Simulation summary

Calculations on Ga₄AlAs₃Sb₂ (R3m, no. 160) ((10-10) biaxial strain, ε = -1.2%) with HISS yield a theoretical bandgap of 0.78 eV.
Calculations on Rb₂AgRhF₆ (Fm-3m, no. 225) with HSE06 hybrid DFT yield a theoretical bandgap of 3.82 eV.
With HSE06 hybrid DFT, we obtain for SrZn₂SnSi (I4mm, no. 107) a theoretical bandgap of 0.00 eV.
Calculations on Ti₈LiPtCu₂ (C2/m, no. 12) with DFT (PBEsol) (remark: doubtful: it relaxed to a cell whose proportions differ from the given one's by over 8%) yield a theoretical bandgap of 0.00 eV.
Calculations on NbHfB₂ (Amm2, no. 38) with DFT-LDA yield a theoretical bandgap of 0.00 eV.
Calculations on rhombohedral barium bismuthate with HSE03 (remark: doubtful: the cell's symmetry or starting geometry may have kept it from a lower structure) yield a theoretical bandgap of 0.61 eV.
Calculations on BeSnSb2 (I-42d) with HSE06 hybrid DFT yield a theoretical bandgap of 0.60 eV.
With HISS, we obtain for W3VC2N2 (R-3m) a theoretical bandgap of 0.00 eV.
Calculations on TiSnTaSe₆ (P3m1, no. 156) with BEEF-vdW yield a theoretical bandgap of 0.00 eV.
With MS-PBEl, we obtain for WN (P63mc) a theoretical bandgap of 0.00 eV.
With DD-r2SCANH, we obtain for V₂O₅ (vanadium pentoxide) (P-1, no. 2) a theoretical bandgap of 3.78 eV. In the lab, V2O5 (Pmmn) shows a band gap of 2.23 eV.
With HSE06 hybrid DFT, we obtain for InAl3N4 (Amm2) a theoretical bandgap of 3.18 eV.
Calculations on Mo₃AlGa₂Sb₃ (Fmm2, no. 42) with HSE06 hybrid DFT yield a theoretical bandgap of 0.00 eV.
With HSE06 hybrid DFT, we obtain for PtAl6Ge2 (P-62m) a theoretical bandgap of 0.00 eV.
Calculations on WPd₃ (I4/mmm, no. 139) (uniaxial strain ∥ [110]: +1%) with HISS yield a theoretical bandgap of 0.00 eV.
With HSE06 hybrid DFT, we obtain for Ca2Ir (Fm-3m) a theoretical bandgap of 0.00 eV.
With HISS+SOC, we obtain for LaRhGe (P-6m2) (on the lattice of LaNiGe) a theoretical bandgap of 0.00 eV.
With HSE06 hybrid DFT, we obtain for Si₇C (Pmm2, no. 25) (-2.4% uniaxial deformation along [100], cell otherwise fixed) a theoretical bandgap of 0.00 eV.
With HSE06 hybrid DFT, we obtain for cubic perovskite strontium ferrate(IV) (Pm-3m, no. 221) ((110) biaxial strain, ε = -3%) a theoretical bandgap of 0.00 eV. Experiment gives SrFeO3 (Pm-3m) a band gap of 0.0 eV (film, ellipsometry).
Calculations on ZnSiPSb (I2₁2₁2₁, no. 24) with ωB97X yield a theoretical bandgap of 5.18 eV.
With DFT (PBEsol), we obtain for BaWSe₄ (I4₁/amd, no. 141) ((001) biaxial strain, ε = -1%) a theoretical bandgap of 0.89 eV.
Calculations on MoSnO4 (P213) (-1.5% biaxial strain in the (001) plane) with DFT-LDA yield a theoretical bandgap of 2.90 eV.
Calculations on MgCd₄S₅ (Imm2, no. 44) with r2SCAN meta-GGA yield a theoretical bandgap of 1.89 eV.
Calculations on KTaO₃ (potassium tantalate) (Pm-3m, no. 221) with revTPSS yield a theoretical bandgap of 2.16 eV. Measurements on it find a band gap of 3.5 eV (perovskite, approximate).